DFT results

Task: estimate the DFT-HSE06 result for the (010) surface of V9Ir (C2/m) (4.2 Å film).
Answer: calculated band gap 0.00 eV

Q: What does DFT-HSE06 give for the (11-20) surface of W4Mo3 (R3m) (4.4 Å film)?
A: The calculated band gap is 0.00 eV.

Q: What does HISS give for rock-salt HfN (Fm-3m)?
A: The calculated band gap is 0.00 eV.
As measured, it has a band gap of 0 eV (a metal, no gap).

Task: estimate the HSE06@PBE result for the (010) surface of monoclinic NbO5Ta (P2_1/m, No. 11) (t_film = 9.6 Å).
Answer: calculated band gap 4.07 eV

Task: estimate the PBEsol+DMFT result for orthorhombic CoHfNiZr (Amm2, No. 38).
Answer: calculated band gap 0.00 eV

Q: What does HISS give for a sheet of V2CdCl6 (C2/m) (2 layers) (remark: not the ground state)?
A: The calculated band gap is 4.54 eV.

Q: What does HSEsol give for the (10-10) surface of rhombohedral Ga3Rh4Sc (R-3m, No. 166) (t_film = 5.0 Å)?
A: The calculated band gap is 0.00 eV.

Q: What does HSE06@PBE give for chalcopyrite AgGaS2?
A: The calculated band gap is 2.17 eV.
Measurements on AgGaS2 (I-42d) find a band gap of 2.73 eV (direct).